DFT results

[r2SCAN meta-GGA] zinc diarsenide (ZnAs₂) (P4₁2₁2): computed least direct gap = 1.36 eV [lab value: ZnAs2 (monoclinic, P21/c): band gap = 1.05 eV (exciton optical spectroscopy)]